{"compound": "rhombohedral NbCrBa2O6", "space_group": "R-3m", "method": "HSE", "computed band-gap energy [eV]": 3.80}
{"compound": "BaAl2O4", "space_group": "P6322", "method": "r²SCAN", "computed band-gap energy [eV]": 4.54, "observed": "BaAl2O4 (P63): optical gap 6.5 eV (roughly, at 10 K, by ultraviolet excitation spectroscopy, on a powder)"}
{"compound": "SrCu2GeSe4", "space_group": "Ama2", "method": "HSE", "computed band-gap energy [eV]": 1.71}
{"compound": "monoclinic Hg3SeS2", "space_group": "Cc", "method": "HSE", "computed band-gap energy [eV]": 0.14}